| compound | space group | system | functional | remark | cell volume per atom [A^3/atom] | experiment |
|---|---|---|---|---|---|---|
| orthorhombic VTa₃O₁₀ | Amm2 | (001) biaxial strain, ε = -0.8% | r2SCAN | - | 16 | - |
| hexagonal chromium monosulfide (CrS) | P6₃/mmc | - | MACE-MPA-0 (machine-learned potential) | not the ground state | 14 | volume = 14.81 Å³/atom (diffraction) |
| orthorhombic InCuCoSb | Pmn2₁ | (001) biaxial strain, ε = +1.2% | PET-OMat-S (machine-learned potential) | - | 18 | - |
| FeB-type TiSi | Pnma | - | PBEsol | - | 15 | - |
| tetragonal TiSnPb₂O₆ | P4/mmm | - | RPBE | - | 14 | - |
| tetragonal Bi₂PbTe₄ | I4̄m2 | - | PET-OMat-S (machine-learned potential) | - | 37 | - |
| trigonal Hg₃SSeTe | P3m1 | - | PBE | - | 31 | - |
| w-BN | P63mc | -2.25% biaxial strain in the (0001) plane | r2SCAN | - | 6 | unstrained BN (F-43m): volume = 5.91 Å³/atom (diffraction) |
| MgCdSn2O6 | R3 | +1% biaxial strain in the (0001) plane | PBEsol | - | 12 | - |
| CuPb4Se4S4 | R3m | - | PBE | - | 28 | - |
| trigonal Al₃Cu₂ | P3̄m1 | - | EAM (force field) | - | 16 | - |
| monoclinic aluminium telluride (Al₂Te₃) | Cc | - | vdW-DF-cx | - | 32 | - |